r²SCAN+D3(BJ) run on rock-salt sodium iodide finished: volume per atom = 33 Å³ per atom [measured: volume 33.90 Å³/atom (diffraction)]
PBEsol run on Mo₄TaTiW₂ (#166), -0.5% biaxial strain in the (0001) plane finished: volume per atom = 16 Å³ per atom
r²SCAN+rVV10 run on LiNbO₃ (lithium niobate) (#12) finished: volume per atom = 12 Å³ per atom [measured: LiNbO3 (R3c): volume 10.55 Å³/atom (diffraction)]
PET-OMat-S+D3(BJ) (machine-learned potential) run on Pb2CaI6 (P3m1), -0.75% biaxial strain in the (0001) plane finished: volume per atom = 41 Å³ per atom
PBE run on Al₃Bi₄Ga (#215), +0.5% biaxial strain in the (001) plane finished: volume per atom = 34 Å³ per atom
rev-vdW-DF2 run on C₇GePb₂Si₆ (#156), -1.2% biaxial strain in the (0001) plane finished: volume per atom = 14 Å³ per atom
optB88-vdW run on MoSTe (#160) finished: volume per atom = 22 Å³ per atom
revPBE run on NbSe₄V (#65) (remark: doubtful) finished: volume per atom = 24 Å³ per atom
MACE-MPA-0 (machine-learned potential) run on Si₅WZr₄ (#166), at 4 GPa finished: volume per atom = 18 Å³ per atom
SevenNet-0 (machine-learned potential) run on HfO₆Pb₂Ti (#123), at 5 GPa finished: volume per atom = 13 Å³ per atom
SevenNet-l3i5 (machine-learned potential) run on W3MoIr2Cu2 (Pm), -3% biaxial strain in the (010) plane finished: volume per atom = 14 Å³ per atom
MACE-MPA-0 (machine-learned potential) run on Hf₂N₆Nb₃Ti (#156) finished: volume per atom = 11 Å³ per atom
r2SCAN run on rock-salt vanadium carbide (#225) finished: volume per atom = 9 Å³ per atom [measured: volume 9.14 Å³/atom (diffraction)]
PBE run on Hg₂Ir₂O₇ (#227) finished: volume per atom = 12 Å³ per atom
PET-MAD-S 1.6 (machine-learned potential) run on Ga4AlAs5 (R3m) finished: volume per atom = 23 Å³ per atom
PBEsol run on GeSiTaZr (#25), -0.5% biaxial strain in the (010) plane finished: volume per atom = 17 Å³ per atom
PBEsol run on SSe₃Sn₆Te₂ (#12), -2.4% biaxial strain in the (001) plane finished: volume per atom = 27 Å³ per atom
PBEsol run on Al4PAs3 (Pmm2), +0.75% biaxial strain in the (001) plane finished: volume per atom = 22 Å³ per atom
PBEsol run on Ti3V2N5 (R-3m), at 10 GPa finished: volume per atom = 9 Å³ per atom
PET-OMat-S (machine-learned potential) run on NbRu2 (Fd-3m) finished: volume per atom = 16 Å³ per atom
PBE run on O₆RuSr₂Ti (#87), -1.2% biaxial strain in the (100) plane finished: volume per atom = 12 Å³ per atom
r2SCAN run on Cu2PbGeS4 (I-4), +1.2% biaxial strain in the (001) plane finished: volume per atom = 22 Å³ per atom
MACE-MPA-0+D3(BJ) (machine-learned potential) run on O₂SnZn (#99) finished: volume per atom = 16 Å³ per atom
PBEsol run on B4 zinc oxide, -1.6% biaxial strain in the (0001) plane finished: volume per atom = 12 Å³ per atom [measured: unstrained ZnO (P63mc): volume 11.90 Å³/atom (298 K, diffraction)]